Calculated properties

Within BEEF-vdW, tetragonal Co2Ti2Dy [No. 139] (-0.75% uniaxial strain parallel to [100]) is found to have a net magnetization of 1.0 μB per atom.
Within HSE06 hybrid DFT, hexagonal AlInZr4 [No. 187] is found to have a calculated energy band gap of 0.0 eV.
Within mBEEF, tetragonal PbSr4Te5 [No. 87] (remark: doubtful) is found to have an average electron effective mass of 0.21 m_0.
Within GGA-PBEsol, Sr2Y2AgAuSe6 [Amm2] is found to have a bulk modulus B0 of 52 GPa.
tetragonal CuPd3Mn4 [No. 123] was studied in r2SCAN meta-GGA (remark: not the ground state; without LO-TO splitting), where its highest-frequency Γ mode without LO–TO splitting equals 229 1/cm.
Within GGA-PBEsol, tetragonal Al2MgSe4 [No. 121] (remark: without LO-TO splitting) is found to have a highest-frequency Γ mode without LO–TO splitting of 411 1/cm.
tetragonal ZrLaNaO4 [No. 129] was studied in GGA-PBEsol, where its formation energy from the elements equals -3.1 eV atom⁻¹.
hexagonal CoTiSi [No. 189] was studied in optB88-vdW, where its formation energy from the elements equals -0.8 eV atom⁻¹.
tetragonal HgCd4SeTe4 [No. 82] (+1.2% uniaxial strain parallel to [110]) was studied in r2SCAN meta-GGA, where its frequency of the lowest Γ-point optical mode (negative values denote imaginary frequencies) equals 31.88 1/cm.
Tl2HfBr6 [C2/m] was studied in HSE06 hybrid DFT, where its calculated energy band gap equals 4.1 eV.
Within r2SCAN meta-GGA, cubic BAs [F-43m] is found to have a lattice thermal conductivity at room temperature, averaged over x, y and z of 1452 W/mK and an orientation-averaged phonon thermal conductivity at room temperature for isotopically pure material of 1717 W/mK. When BAs (F-43m) is measured, the thermal conductivity is 1200 W/(m K) (300 K).
Within HSE12, tetragonal PtCoNbSi2 [No. 119] (remark: doubtful: the cells may be in different spin or electronic states, so their differences needn't come from the stated change; without LO-TO splitting) is found to have a highest-frequency Γ mode without LO–TO splitting of 595 1/cm.